| Crystal | Space group | Case | Theory | Result | experimental value |
|---|---|---|---|---|---|
| PdSeS | Pca21, No. 29 | (100)-oriented surface, 5.8 Å thick film | GGA-PBE | calculated smallest direct gap 0.876 eV | bulk PdSeS (alloy, Pbca): band gap = 0.65 eV |
| Ga3PAs2 | Imm2, No. 44 | (010)-oriented surface, 5.9 Å thick film | PBE+D3 | valence band maximum below the vacuum level 5.15 eV | - |